Simulation summary

MACE-MPA-0 (machine-learned potential) predicts that Ga2HgHf (space group P4/mmm, #123) has a Voigt–Reuss–Hill shear modulus of 39.03 GPa, a Young's modulus E in the Hill approximation of 103.5 GPa, a C11 of 130.2 GPa, a C12 of 76.98 GPa, a C13 of 82.11 GPa and a C33 of 147.8 GPa.
r²SCAN gives IrMg2Ca (space group Cmcm, #63) (-1% biaxial strain in the (001) plane) a volume per atom of 21.8 Å^3/atom.
HSE06 gives RhSn2 (space group Cmce) a mean density of states in a window of roughly ±0.4 eV centred on E_F of 0.290 states/eV per atom.
HSE06+D3 gives C4H10 (space group P21/c, #14) (at 4 GPa) an a of 5.258 Å, a b of 4.773 Å, a c-axis length of 7.005 Å, a ρ of 1.131 g/cm^3, an average nearest-neighbor distance of 1.089 Å and a shortest H–X distance (X in the first shell) of 1.087 Å. Experiment gives C4H10 (P21/c) a = 5.708, b = 5.174, c = 7.87 Å (65 K, neutron powder diffraction, on the paper's own axes).
PBEsol+DMFT gives Co5Ru2 (space group R-3m, #166) a max. long-lived d moment (PM state) of 0.942 μ_B, a maximum short-time (τ = 0) d-shell moment of 1.675 μ_B and a quasiparticle mass renormalisation of 2.263.
HSE06 gives Cu2ZnSiS2Se2 (space group Fmm2) (at 12 GPa) a volume per atom of 17.5 Å^3/atom.
HSE03 gives sodium peroxide (NaO) (space group Cmce, #64) a calculated band gap of 4.11 eV.
GW (G₀W₀@PBEsol) predicts that NbTlAg2O4 (space group I-42m, #121) has a calculated minimum direct band gap of 3.317 eV.
r2SCAN+D3(BJ) predicts that C6H4BBrO2 (space group C2/c) has a volume per atom of 11.7 Å^3/atom. Measurements on C6H4BBrO2 (C2/c) find a volume of 12.09 Å³/atom (120 K, diffraction).
HSE06 gives CuV3Ti2 (space group R-3m, #166) a bulk elastic modulus of 167 GPa.
PET-MAD-S 1.6 (machine-learned potential) gives NbAsP (space group P2/c) an E_f of -0.67 eV per atom.
r2SCAN+D3(BJ) gives Ti4ZrTe10 (space group P-3m1) a calculated band gap of 0.00 eV.
r²SCAN predicts that Zr4MoHfN6 (space group Pm, #6) (-1.2% uniaxial strain along [001]) has a mean density of states in a window of roughly ±0.4 eV centred on E_F of 0.318 states/eV per atom, an E_strained − E_unstrained of 1.782 meV/atom and a uniaxial stress (+ tensile, − compressive) of -3.967 GPa.
r²SCAN predicts that Ti2VSi3C6 (space group P3m1, #156) (+1% uniaxial strain along [11-20]) has an optical reflectivity at a wavelength of 589 nm of 35.87 %, an index of refraction at 589 nm of 3.830, a k at 589 nm of 0.749, an index of refraction at 193 nm of 1.756 and a k at 193 nm of 1.828.
r²SCAN predicts that Nb4Ta5 (space group I4/mmm, #139) (-3% uniaxial strain along [001]) has a mean density of states in a window of roughly ±0.2 eV centred on E_F of 1.337 states/eV per atom, an E_strained − E_unstrained of 7.990 meV/atom and a uniaxial stress (+ tensile, − compressive) of -4.594 GPa.
r²SCAN gives vanadium dioxide(R) a mean density of states in a window of roughly ±0.4 eV centred on E_F of 0.462 states/eV per atom, a spin polarization around the Fermi energy of 99.58 %, a largest normal-mode wavenumber at the simulation cell's Brillouin-zone center of 645.4 cm-1 and a maximum local spin moment of 0.960 μ_B.